DFT results

We ran HSE06+D3 on S (space group Cmme) and found that its V/N is 26 Å³ per atom. In the lab, S (Fddd) shows a volume of 25.52 Å³/atom (diffraction).
When KSbSn (space group No. 156) is calculated with PBEsol+D3, the V/N is 35 Å³ per atom. Measurements on KSbSn (P63mc) find a volume of 35.89 Å³/atom (diffraction).
When B3V2 (space group No. 63) (+2% uniaxial strain along [100]) is calculated with PET-OMat-S (machine-learned potential), the V/N is 8 Å³ per atom. When unstrained B3V2 (Cmcm) is measured, the volume is 8.41 Å³/atom (diffraction).
We ran PET-OMat-S (machine-learned potential) on AlGaIn2S4 (space group No. 8) (+0.5% biaxial strain in the (010) plane) and found that its V/N is 25 Å³ per atom.
When Cs3La3S3SeTe2 (space group No. 8) is calculated with hybrid DFT (HSE06), the V/N is 37 Å³ per atom.
When Al3Co4Sn (space group No. 123) is calculated with hybrid DFT (HSE06), the V/N is 12 Å³ per atom.
When FeIr3 (space group No. 123) is calculated with PET-OMat-S (machine-learned potential), the V/N is 14 Å³ per atom.
When BBi2GaIn2Sb2 (space group No. 25) is calculated with PET-OMAD-S (machine-learned potential), the V/N is 30 Å³ per atom.